Calculated properties

In experiments on unstrained GaAs0.5Sb0.5 (alloy, F-43m), the band gap is 0.81 eV. Ga2AsSb (R3m) (+4.5% uniaxial strain along [0001]) was studied in RPBE, where its calculated electronic band gap equals 0.00 eV.

Within GGA-PBE, Lu₂RhCoC₂ (lutetium rhodium cobalt carbide) (Pmmm, orthorhombic) (+0.75% biaxial strain in the (100) plane) is found to have a mean density of states in a window of roughly ±0.2 eV centred on EF of 0.559 states/eV per atom.

When CdS (P63mc) is measured, the volume is 25.12 Å³/atom (diffraction). hexagonal cadmium sulfide was studied in MACE-MPA-0 (machine-learned potential), where its cell volume per atom equals 26.3 A^3/atom.

KBaTi₂O₆ (potassium barium titanium oxide) (P4/mmm, tetragonal) (+2.4% biaxial strain in the (001) plane) was studied in SevenNet-0 (machine-learned potential), where its cell volume per atom equals 13.2 A^3/atom.

wurtzite GeC (P63mc) (started as wurtzite) was studied in GGA-PBEsol, where its cell volume per atom equals 12.0 A^3/atom.

Na₂TaNbO₆ (sodium tantalum niobium oxide) (P4/mmm, tetragonal) (-1.5% uniaxial strain along [100]) was studied in GGA-PBEsol (remark: doubtful), where its me* equals 0.39 m0.

Measurements on CuInSe2 (I-42d) find a volume of 24.30 Å³/atom (293 K, diffraction). α-copper indium diselenide was studied in SevenNet-l3i5+D3(BJ) (machine-learned potential), where its cell volume per atom equals 24.4 A^3/atom.

Within GGA-PBEsol, ScHf₄N₅ (scandium hafnium nitride) (I4/m, tetragonal) is found to have a mean density of states in a window of roughly ±0.2 eV centred on EF of 0.267 states/eV per atom.

Within GGA-PBEsol, intermetallic CoAgAl₂ (P4/mmm, tetragonal) (on the lattice of CoCuAl2) is found to have a magnetic moment of 0.10 μ_B/atom.

Within GGA-PBE, intermetallic Ag₂Cu₃NiSn₂ (Pm, monoclinic) (-1.5% biaxial strain in the (100) plane) is found to have a first-shell Sn bond distance (max.) of 3.165 Å and a lattice strain Δd/d0 of the (100) planes of 2.309 %.

ordered Hf₀.₅Ti₀.₅N (P4/mmm, tetragonal) (+3.6% shear strain between [100] and [001]) was studied in AM05, where its mean density of states in a window of roughly ±0.2 eV centred on EF equals 0.388 states/eV per atom, its Fermi velocity averaged over the Fermi surface equals 7.668 10⁵ m/s, its strain-induced change in total energy equals 5.973 meV per atom and its shearing stress (τ) equals 5.089 GPa.

BrInO₃Sn (Pmmm, orthorhombic) was studied in GGA-PBEsol, where its cell volume per atom equals 15.8 A^3/atom.

Within GGA-PBEsol, AsGaInSb (Cm, monoclinic) is found to have a length of lattice vector a of 14.32 Å, a unit-cell edge length b of 4.311 Å, a lattice parameter c of 7.476 Å, a theoretical density of 5.571 g/cm^3, an average nearest-neighbor distance of 2.566 Å and a lattice angle β of the conventional cell of 100.0 °.

MgPb₂SSe₂ (Immm, orthorhombic) (+1% biaxial strain in the (010) plane) was studied in GGA-PBEsol, where its length of lattice vector a equals 4.096 Å, its unit-cell edge length b equals 5.953 Å, its lattice parameter c equals 12.56 Å, its theoretical density equals 6.819 g/cm^3, its average nearest-neighbor distance equals 2.816 Å and its minimum first-shell distance around Se equals 2.750 Å.

intermetallic AuCuSn₂ (P3̄m1, trigonal) (-3% uniaxial strain along [0001]) was studied in optB88-vdW (remark: doubtful), where its strain-induced change in total energy equals 7.333 meV per atom.

Within GGA-PBE, Co3InSnS2 (R-3m) (remark: doubtful: it includes the strain energy of another functional's geometry) is found to have an E_f of -0.27 eV atom⁻¹.

Within HSEsol, Ba2SrSn3O9 (P4/mmm) is found to have a calculated smallest direct gap of 3.255 eV.

When InI3O9 (P63) is measured, the volume is 15.97 Å³/atom (293 K, diffraction). Within GGA-PBE, InI3O9 (P63) is found to have a cell volume per atom of 17.2 A^3/atom.

ordered Ge₀.₅Si₀.₅O₂ (F4̄3m, cubic) was studied in GGA-PBEsol, where its calculated smallest direct gap equals 4.277 eV.

Within r²SCAN, CaZn₃O₄ (calcium zinc oxide) (Amm2, orthorhombic) is found to have a me* of 0.24 m0.

Within GGA-PBE, C₂TeZn₅ (P6̄2m, hexagonal) (-3% biaxial strain in the (0001) plane) (remark: doubtful: the gap is so narrow that the bands may be crossed or inverted) is found to have a calculated smallest direct gap of 0.543 eV.

Within GGA-PBE, SnHfS₄ (tin hafnium sulfide) (Cmmm, orthorhombic) (remark: doubtful: it includes the strain energy of another functional's geometry) is found to have an E_f of -0.84 eV atom⁻¹.

beta-Bi₂Pd was studied in r2SCAN+rVV10, where its mean density of states in a window of roughly ±0.2 eV centred on EF equals 0.396 states/eV per atom and its Fermi velocity averaged over the Fermi surface equals 8.848 10⁵ m/s.

Within MACE-MPA-0 (machine-learned potential), CoNiCu2 (P4mm) is found to have a single-crystal elastic constant C44 of 99.38 GPa, a Poisson's ratio (Voigt–Reuss–Hill average) of 0.304, a polycrystalline longitudinal elastic wave velocity vl of 5.362 km s⁻¹, a polycrystalline transverse sound velocity of 2.848 km s⁻¹ and a Debye temperature from elastic wave velocities of 420.2 K.